DFT results

| Crystal | Symmetry | Case | Functional | Remark | Calculated band gap [eV] | experiment |
|---|---|---|---|---|---|---|
| barium lead oxide (BaPb3O4) | No. 107 | - | DFT (r2SCAN) | - | 2.30 | - |
| AgInGa4S4Se4 | P-42m | +0.75% shear strain between [110] and [001] | hybrid DFT (HSE06) | - | 1.32 | - |
| titanium tantalum silicide (Ti3TaSi2) | No. 65 | - | MS1 | - | 0.00 | - |
| Ga2Na2OSe3 | No. 5 | - | hybrid DFT (HSE06) | - | 2.75 | - |
| Hf2TiMnAl3 | P6mm | - | hybrid DFT (HSE06) | doubtful | 0.00 | - |
| calcium scandium sulfide (Ca2ScS3) | No. 164 | on the lattice of Ca2YS3 | hybrid DFT (HSE06) | - | 0.00 | - |
| SrCaMgAsBi | No. 36 | on the lattice of SrCaMgAsSb | DFT-PBEsol | - | 0.74 | - |
| Tl2GeS | No. 122 | - | HISS | - | 0.00 | - |
| Sc3Au intermetallic | No. 223 | - | hybrid DFT (HSE06) | - | 0.00 | - |
| tin mercury zinc telluride (SnHg2ZnTe4) | No. 156 | - | evGW0@r²SCAN | doubtful | 0.56 | - |
| Ca4Pd intermetallic | No. 221 | - | hybrid DFT (HSE06) | - | 0.00 | - |
| alpha-GaAgO2 | No. 166 | -2% uniaxial strain along [0001] | DFT (r2SCAN) | - | 1.19 | unstrained GaAgO2 (α, delafossite, R-3m): band gap = 2.38 eV |
| Ag2Pd2Al3 intermetallic | No. 44 | - | HISS | doubtful: it relaxed to a cell whose proportions differ from the given one's by over 8% | 0.00 | - |
| barium magnesium vanadium oxide (Ba2MgV2O8) | No. 166 | - | AK13 | - | 4.15 | - |
| barium nickel fluoride (BaNiF6) | No. 166 | -1% uniaxial strain along [1-100] | r²SCAN0 | - | 4.93 | - |
| GaAlAgKS4 | No. 82 | - | AK13 | - | 2.72 | - |
| ordered Si1.5Ge0.5C3 | No. 8 | +1.5% biaxial strain in the (100) plane | hybrid DFT (HSE06) | - | 1.46 | - |
| aluminum sulfide (Al2S3) | No. 44 | - | DFT (LDA) | - | 1.68 | Al2S3 (α, P61): band gap = 4.1 eV (300 K) |
| β-HgS | No. 216 | - | hybrid DFT (HSE06) | - | 0.38 | HgS (F-43m): optical gap = 0.54 eV (film, absorption edge from transmission and reflection) |
| BaCaSiBi | No. 47 | - | hybrid DFT (HSE06) | - | 0.00 | - |
| La2AgAu | Amm2 | - | vdW-DF-C09 | - | 0.00 | - |
| YLaO2Te | No. 107 | - | sX-LDA | - | 1.95 | - |
| Ga5SbAs4 | I-4m2 | - | DFT-PBEsol | doubtful: the gap is so narrow that the bands may be crossed or inverted | 0.11 | - |
| potassium indium bismuth bromide (K2InBiBr6) | No. 146 | - | DFT (r2SCAN) | - | 2.02 | - |